First-principles data

thulium magnesium titanium oxide Tm₂MgTiO₆ (P2₁/c, no. 14) by r²SCAN+rVV10 -> volume 11 Å³ per atom
stannite Ag₂ZnSnS₄ by r²SCAN+rVV10 -> net moment 0.0 μB per atom
Mg-Ti-Al compound Mg₁₆TiAl₁₂ (I4̄3m, no. 217), spin polarisation off by r²SCAN -> shear modulus 18.2 GPa, Young's modulus 49.3 GPa
BaTiOF4 (Pbcm) by r²SCAN with independent particles and HSE06's gap, at long wavelengths -> long-wave birefringence by independent particles 0.110, long-wave refractive index by independent particles 1.73
mercury zinc selenide Hg₂ZnSe₃ (Cc, no. 9) by HSE06 -> calculated least direct gap 0.58 eV
In₂TeSe₄ (C2/m, no. 12) by HSE06 -> calculated band gap 1.3 eV
Ca-Be compound CaBe₁₃ (Fm3̄c, no. 226) by r²SCAN -> calculated band gap 0.0 eV
CaGaGe (P63/mmc) by r²SCAN -> volume 22 Å³ per atom [experimental value: volume = 22.31 Å³/atom (diffraction)]
Ta-Ga compound Ta₂Ga (I4/mcm, no. 140) by r²SCAN -> net moment 0.0 μB per atom
Hf₆CN₂ (P3̄1m, no. 162) by the Boltzmann equation for a metal (r²SCAN, scaled by Ziman's formula, with PBEsol's spin-orbit correction) -> phonon-limited resistivity at 77 K by Ziman's formula 9.01 μΩ cm
InSb-I by r²SCAN -> density 5.58 g/cm³, energy above competing phases -233 meV/atom, cohesive energy 2.72 eV/atom [experimental value: density = 5.78 g/cm³ (300 K), cohesive energy = 2.78 eV per atom (enthalpy of atomisation)]
monoclinic Cr₃Se₄ by r²SCAN -> energy of formation -0.8 eV per atom
Y-Pd-Au compound YPdAu₂ (Pmmn, no. 59), (021)-oriented surface by r²SCAN -> work function 4.0 eV
Sc₅Sb₄Se(101̄7) (R3̄m, no. 166) by r²SCAN+rVV10 -> surface energy 0.8 J/m²
rock-salt ScP (Fm3̄m, no. 225) by r²SCAN -> density 3.35 g/cm³, energy above competing phases -268 meV/atom, cohesive energy 5.40 eV/atom, states at Fermi level 0.10 per eV per atom [experimental value: density = 3.28 g/cm³ (X-ray), cohesive energy = 1062 kJ/mol (heats of formation)]
MgCd7Te8 (F-43m) by r²SCAN+rVV10 -> volume 34 Å³ per atom